With PBE+rVV10L, we obtain for L10 TiAl a volume of 16.1 Å³ per atom. With PET-OMat-S+D3(BJ) (machine-learned potential), we obtain for Ga4Sb3Bi [P1] (Cm order with 42% unlike pairs) a volume of 29.6 Å³ per atom. With CHGNet 0.3.0 (machine-learned potential), we obtain for Al8AsP3Sb4 [R3m, rhombohedral] (pressure: 1.5 GPa) a volume of 24.3 Å³ per atom. With DFT-PBE, we obtain for CaMgNH [I4_1md, tetragonal] ((100) plane strained biaxially by +0.75%) a volume of 13.7 Å³ per atom. With DFT-PBEsol, we obtain for Ni3Sn4 intermetallic [C2/m, monoclinic] (uniaxial [001] strain of -0.5%) a volume of 17.4 Å³ per atom. Experiment gives unstrained Ni3Sn4 (C2/m) a volume of 17.86 Å³/atom (diffraction). Calculations on cubic CaHfO3 with DFT-PBE yield a volume of 13.8 Å³ per atom. With PET-MAD-S 1.6 (machine-learned potential), we obtain for Zr2NbN3 [Immm] (+2.4% biaxial strain in the (001) plane) a volume of 12.0 Å³ per atom. With rev-vdW-DF2, we obtain for δ-TiH2 [Fm-3m, cubic] (pressure: 4.5 GPa) a volume of 6.9 Å³ per atom. In experiments on TiH2 (Fm-3m) at ambient pressure, the volume is 7.25 Å³/atom (diffraction). With DFT-PBE, we obtain for the gallium antimonide GaSb a volume of 29.9 Å³ per atom. Calculations on Mg2STe [P3m1] (at 1.5 GPa) with DFT-PBE yield a volume of 27.4 Å³ per atom. With DFT-PBE, we obtain for SbGa2P2As [Imm2] a volume of 23.8 Å³ per atom. With revPBE+D3, we obtain for Na3AsP2H18 [P-3m1] (+1.5% biaxial strain in the (10-10) plane) a volume of 8.7 Å³ per atom.